Computed values

According to r²SCAN, trigonal HfZr$_2$CN$_2$ (10$\bar{1}$0) (P$\bar{3}$m1) (8.4 Å thick film) has a work function of 3.6 eV.
According to PET-OMat-S (machine-learned potential), trigonal InGa$_5$P$_3$As$_3$ (10$\bar{1}$0) (P31m) (18.1 Å thick film) has a surface energy of 0.5 J/m².
According to GGA-PBEsol, InAlN2 (P3m1) has a volume of 13 Å³ per atom.
According to SevenNet-l3i5 (machine-learned potential), tetragonal Sr$_5$CaNb$_2$O$_8$ (I4/mmm) has a formation energy of -2.1 eV per atom.
At the optB88-vdW level, trigonal Ti$_3$CN$_2$ (10$\bar{1}$0) (P$\bar{3}$m1) (5.2 Å thick film) shows a work function of 4.1 eV.
As measured, undoped MnCr2O4 (Fd-3m) has a band gap of 2.5 eV (single crystal, 10 K, optical conductivity onset from reflectivity). According to GGA-PBE, a neutral missing Mn atom in manganochromite (MnCr$_2$O$_4$) (periodic cell with 28 atoms) has a theoretical widest gap near the Fermi level of 0.720 eV and a theoretical gap between filled and empty levels of 0.000 eV.
According to GGA-PBE, rhombohedral Mg$_2$HfTiO$_6$ (R3m) has a volume of 13 Å³ per atom.
According to GGA-PBEsol, a Cu-for-Ag substitution in tetragonal La$_2$AuAgSb$_4$ (P$\bar{4}$m2) (site fraction 1/4) has a density of states within about 0.4 eV of the Fermi level of 0.289 states/eV per atom.
According to vdW-DF-C09, a Mo-for-Ti substitution in Ti$_2$CGe MAX phase (P6$_3$/mmc) (site fraction 1/16) has a density of states within about 0.4 eV of the Fermi level of 0.442 states/eV per atom.
According to DFT-LDA, Pb substituting for Al (site 1 of 2) in AlF3 (Cmcm) (1 in 6) (remark: doubtful: it includes the strain energy of another functional's geometry) has a substitution energy of 7.8 eV.
According to GGA-PBEsol, tetragonal AlNi (P4/mmm) (remark: doubtful) has a density of states within about 0.4 eV of the Fermi level of 0.422 states/eV per atom.
Experimentally, bulk ZnO (P63mc) has a band gap of 3.37 eV (powder, 10 K, photoluminescence). According to DFT-LDA, wurtzite ZnO (10$\bar{1}$0) (8.4 Å thick film) has a theoretical smallest direct gap of 1.240 eV.